We ran r²SCAN on TiVO3 [#161] and found that its calculated energy band gap is 0.5 eV.
We ran HSE06 on Sr3As4 [#43] and found that its calculated energy band gap is 1.1 eV.
When PtGeSe [#29] is calculated with HSE06, the calculated energy band gap is 0.9 eV.
When Ba3SrMg2Si4O14 [#8] is calculated with HSE06, the calculated energy band gap is 6.3 eV.
We ran HSE06 on Ca2PbSnTe4 [#123] and found that its calculated energy band gap is 0.8 eV.
We ran HSE06 on Sr6P3N [#206] and found that its calculated energy band gap is 1.5 eV.
When Rb2CuVS4 [#70] is calculated with HSE06, the calculated energy band gap is 2.3 eV.
When defect chalcopyrite CdGa2S4 is calculated with HSE06, the calculated energy band gap is 3.4 eV. In the lab, CdGa2S4 (I-4) shows a band gap of 3.44 eV (single crystal, photoelectric measurements).
We ran HSE06 on CuCdAlTe3 [#8] and found that its calculated energy band gap is 1.5 eV.
We ran GW (G0W0 from r²SCAN) on Sr5Ta4O15 [#164] and found that its calculated energy band gap is 5.2 eV. Measurements on it find a band gap of 4.75 eV (powder).
We ran r²SCANh on Ag3NiF6 [#14] and found that its calculated energy band gap is 1.2 eV.
We ran HSE06 on Na3AlF6 [#14] and found that its calculated energy band gap is 9.5 eV.
We ran HSE06 on K2Mn2Si3O9 [#7] and found that its calculated energy band gap is 3.9 eV.
When MgZn2O3 [#44] is calculated with HSE06, the calculated energy band gap is 3.2 eV. Measurements on MgZn2O3 (alloy, P63mc) find a band gap of 3.99 eV (film, optical transmission).
We ran r²SCAN on ZrBe [#63] and found that its calculated energy band gap is 0.0 eV.
When Cs2V3O8 [P4bm] is calculated with HSE06, the calculated energy band gap is 3.0 eV.
When Zr9O2N4 [#165] is calculated with r²SCAN, the calculated energy band gap is 0.0 eV.
When Rb2Na4Co2O5 [P42/mnm] is calculated with HSE06, the calculated energy band gap is 3.3 eV.
We ran HSE06 on Ba2CaB6O12 [#148] and found that its calculated energy band gap is 6.8 eV. As measured, Ba2CaB6O12 (R-3) has an optical gap of 6.97 eV (single crystal, UV transmission cutoff).
When tetragonal spinel CuCr2O4 is calculated with r²SCAN+U, the calculated energy band gap is 0.5 eV.
We ran HSE06 on Ag3Hg2In3Te8 [#81] and found that its calculated energy band gap is 0.7 eV.
We ran HSE06 on U2V2O11 [#14] and found that its calculated energy band gap is 4.2 eV.
When Ba2Se3 [C2/m] is calculated with r²SCAN+rVV10, the calculated energy band gap is 1.5 eV.
When AlV3O9 [#15] is calculated with HSE06, the calculated energy band gap is 4.0 eV.